Calculations on Zn3O2S(100) surface (space group Imm2, No. 44) (d_slab = 3.5 Å) with PBE yield a computed smallest direct gap of 2.539 eV.
With HSE06, we obtain for Mg2CdZnO4 (space group P3m1) a computed smallest direct gap of 2.374 eV.
With PBEsol, we obtain for GaAlNAs(11-20) surface (space group P3m1, No. 156) (d_slab = 7.2 Å) a computed smallest direct gap of 0.468 eV.
Calculations on the (001) surface of TiO2(B) (space group C2/m) (12.5 Å film) with PW91 yield a computed smallest direct gap of 2.856 eV. In the lab, bulk TiO2 (anatase, I41/amd) shows a smallest direct gap of 3.5 eV.
With PBE0@PBE, we obtain for a 2D slab of ordered Sn0.5Ge0.5Se0.75Te0.25 (space group Pm, No. 6) (2-layer-thick film) a computed smallest direct gap of 1.325 eV.
Calculations on Bi3SbTe6 (space group Pm) with r²SCAN+D3(BJ) yield a computed smallest direct gap of 0.449 eV.
Calculations on ordered Mg0.25Zn0.75S0.5Se0.5 (space group P3m1, No. 156) with PBEsol+D3(BJ) yield a computed smallest direct gap of 1.536 eV.
Calculations on ordered Si0.5Ge0.5 (space group P-3m1, No. 164) with r²SCAN yield a computed smallest direct gap of 0.300 eV.
With r²SCAN, we obtain for ordered Cd0.5Hg0.5S (space group Pca2_1, No. 29) a computed smallest direct gap of 0.676 eV.
Calculations on the (100) surface of InGa2P2As (space group Imm2) (8.1 Å film) with PBEsol yield a computed smallest direct gap of 1.336 eV.
Calculations on tetragonal BaO2(001) surface (d_slab = 13.8 Å) with HSE06@PBE yield a computed smallest direct gap of 4.069 eV.
With r²SCAN, we obtain for the (100) surface of InCl (space group Cmcm) (8.6 Å film) a computed smallest direct gap of 2.008 eV.
With HSE06@PBE, we obtain for a 2D slab of Bi2Te2S (space group R3m, No. 160) (1L nanosheet) a computed smallest direct gap of 1.848 eV. Measurements on bulk Bi2Te2S (R-3m) find a band gap of 0.22 eV (polycrystal, from the Seebeck coefficient against temperature).
Calculations on the (010) facet of cotunnite (PbCl2) (space group Pnma, No. 62) (d_slab = 4.5 Å) with HSE06@PBE yield a computed smallest direct gap of 4.271 eV. Measurements on PbCl2 (Pnma) find a band gap of 4.86 eV (probably a direct gap, at an unstated temperature, from optical spectra, on microcrystals embedded in NaCl).
With rev-vdW-DF2, we obtain for a 2D slab of TiS2 (space group P6_3/mmc, No. 194) (4-layer-thick film) (remark: doubtful: the gap is so narrow that the bands may be crossed or inverted) a computed smallest direct gap of 0.740 eV.
Calculations on wurtzite SnC with HSE06 yield a computed smallest direct gap of 1.901 eV.